First-principles data

With r2SCAN+rVV10, we obtain for KTl2NbTe4 (space group I-42m) a V/N of 36.0 Å3/atom.

With r2SCAN meta-GGA, we obtain for CoIrBeSi (space group F-43m) a V/N of 10.8 Å3/atom.

With vdW-DF-cx, we obtain for TiSi3Se4S4 (space group P-4) a V/N of 23.8 Å3/atom.

Calculations on La3Ga (space group Cmcm) with GGA-PBE yield a V/N of 32.4 Å3/atom.

Calculations on NaHgZn4 (space group P-6m2) with r2SCAN meta-GGA yield a V/N of 18.2 Å3/atom.

Calculations on NaLi5Sn2 (space group I41/amd) with r2SCAN meta-GGA yield a V/N of 19.1 Å3/atom.

Calculations on NaIrS2 (space group P-3m1) with GGA-PBE yield a V/N of 18.4 Å3/atom.

With HSE06+D3, we obtain for CsSrAs (space group Pnma) a V/N of 35.2 Å3/atom.

With r2SCAN+rVV10, we obtain for TlLaCd3Se5 (space group P3m1) a V/N of 29.8 Å3/atom.

Calculations on ScCrS3 (space group R3c) with r2SCAN+rVV10 yield a V/N of 18.9 Å3/atom.

Calculations on cubic perovskite CsCaBr3 with r2SCAN+D3 yield a V/N of 36.5 Å3/atom.

Calculations on HfNbHS4 (space group P3m1) with r2SCAN+D4 yield a V/N of 18.5 Å3/atom.

Calculations on Mg2CdAs2 (space group P3m1) with r2SCAN meta-GGA yield a V/N of 21.7 Å3/atom.

Calculations on RbCa2Sb3O10 (space group P4/mmm) with HSE06 hybrid DFT yield a V/N of 14.2 Å3/atom.

With r2SCAN meta-GGA, we obtain for BaAcTl2 (space group P4/mmm) a V/N of 37.0 Å3/atom.

With r2SCAN meta-GGA, we obtain for NaNbTeS (space group P-3m1) a V/N of 21.4 Å3/atom.

With HSE06 hybrid DFT, we obtain for CsAl2OF5 (space group I-4m2) a V/N of 13.2 Å3/atom.

Calculations on KPd3As4 (space group P6/mmm) with GGA-PBE yield a V/N of 26.9 Å3/atom.

Calculations on AgScTe2 (space group P3m1) with HSE06+D3 yield a V/N of 27.6 Å3/atom.

With r2SCAN+rVV10, we obtain for K2AsP2 (space group Fmmm) a V/N of 28.9 Å3/atom.

With r2SCAN meta-GGA, we obtain for Pt6HgIn5 (space group Imm2) a V/N of 20.6 Å3/atom.

With r2SCAN meta-GGA, we obtain for RbBi2O2F3 (space group Cmcm) a V/N of 16.9 Å3/atom.

With r2SCAN meta-GGA, we obtain for La2Hf3O9 (space group Pmc21) a V/N of 14.3 Å3/atom.

With r2SCAN+rVV10, we obtain for KNa4Cl5 (space group P63/mmc) a V/N of 23.1 Å3/atom.

Calculations on Li3SiB3O8 (space group P2) with r2SCAN meta-GGA yield a V/N of 8.2 Å3/atom.

Calculations on ZnInGaO4 (space group P2/m) with HSE06 hybrid DFT yield a V/N of 11.7 Å3/atom.

Calculations on ZnAl2GeN4 (space group Cmc21) with r2SCAN+rVV10 yield a V/N of 10.8 Å3/atom.

With r2SCAN+rVV10, we obtain for AcCBr (space group C2/m) a V/N of 27.4 Å3/atom.

Calculations on Rb2U3O8(IO3)4 (space group P-1) with r2SCAN meta-GGA yield a V/N of 17.3 Å3/atom. Experiment gives it a volume of 16.90 Å³/atom (diffraction).

With r2SCAN meta-GGA, we obtain for LuNbC2 (space group R-3m) a V/N of 12.5 Å3/atom.

Calculations on Cd2ScSbO6 (space group R-3) with HSE06 hybrid DFT yield a V/N of 12.1 Å3/atom.

Calculations on K2SnGeH6 (space group R3m) with r2SCAN+rVV10 yield a V/N of 18.0 Å3/atom.